Simulation summary

stishovite (SiO2) [P42/mnm], -3% uniaxial strain along [100] by DFT (PBEsol) -> c lattice constant 2.695 angstrom, mass per unit volume 4.287 g cm⁻³, ⟨d$_{NN}$⟩ 1.769 angstrom, shortest center-to-vertex distance in the O coordination polyhedron 1.769 angstrom, longest O–neighbour distance in the first coordination sphere 1.796 angstrom, ⟨ε$_⊥$⟩ 0.832 %; vs lab value: unstrained SiO2 (P42/mnm): a = 4.179, c = 2.665 Å (powder); unstrained SiO2 (stishovite, P42/mnm): density = 4.28 g/cm³ (ambient conditions)
LuGaYN3 [Imm2], at 12 GPa by DFT (PBE) -> lattice constant a 3.233 angstrom, b 4.684 angstrom, c lattice constant 9.555 angstrom, mass per unit volume 8.620 g cm⁻³, ⟨d$_{NN}$⟩ 2.223 angstrom, shortest center-to-vertex distance in the Y coordination polyhedron 2.285 angstrom
Sb3GaSe4Te2, sheet, +1% biaxial strain in its plane by HSE06@PBE -> theoretical E$_g$^dir 0.858 eV
CaAl$_2$HfO$_6$ [R32] by DFT (PBE) -> theoretical electronic band gap 3.9 eV